Simulation summary

With r²SCAN, we obtain for AgBO2 [Cc] a modulus of rigidity of 11 GPa and a modulus of elasticity in tension of 29 GPa.
Calculations on Pd15MoSe32 [P-1] with r²SCAN yield a formation enthalpy of -0.30 eV/atom.
With rev-vdW-DF2, we obtain for DyBiSe3 [R3m] (remark: 4f moments left out) a magnetic moment per atom of 0.00 μB/atom.
With HSE06+D3, we obtain for Cu2MgGeTe3S [Cm] a magnetic moment per atom of 0.00 μB/atom.
With r2SCANh, we obtain for beta-AgGaO2 a cell volume per atom of 13.6 Å^3/atom. Measurements on it find a volume of 13.59 Å³/atom (293 K, diffraction).
With r²SCAN, we obtain for Sc31VAg32 [Im-3m] a crystal density of 6.41 g cm⁻³, an energy relative to competing phases of 15 meV atom⁻¹, a cohesion energy of 3.71 eV/atom and a DOS at EF of 0.70 per eV per atom.
Calculations on ordered ZnBeTe1.9375Se0.0625 [Imm2] with HSEsol yield a formation enthalpy of -0.53 eV/atom.
Calculations on cubic perovskite BaSiO3 [Pm-3m] with HSE06 yield a calculated bandgap energy of 3.33 eV.